Calculated properties

Compound  Symmetry  Case  experiment  Theory  Result
trigonal ordered Mg0.25Cd0.75Se0.25Te0.75  P3m1  -  -  r2SCAN  bulk modulus 42 GPa
A7 phosphorus  R-3m  +0.5% uniaxial strain along [1-100]  unstrained P (black phosphorus (orthorhombic, layered), Cmce): band gap = 0.28 eV (12 K, FTIR reflectivity)  HSE06+D3(BJ)  calculated band-gap energy 0.00 eV
YOs2  Fd-3m  -  -  PBEsol+SOC  density of states within about 0.2 eV of the Fermi energy 0.944 states/eV per atom
tetragonal LiMnAs  P4/nmm  -  volume = 18.72 Å³/atom (diffraction)  PET-OMat-S (machine-learned potential)  atomic volume 15.7 Å3/atom
trigonal RbNaIrF6  P312  -  -  HSE06  total magnetic moment per atom 0.11 μB/atom
Ti4Mo3  R-3m  -  -  r2SCAN  bulk modulus 168 GPa
KSrP  P4/nmm  -  -  LDA  lowest Γ-point phonon frequency excluding acoustic modes (imaginary reported as negative) 17.43 1/cm
monoclinic PdNi3Sn3  Cm  -  -  r2SCAN  mean distance d_avg of the 12 nearest atoms from the Pd site 2.932 angstrom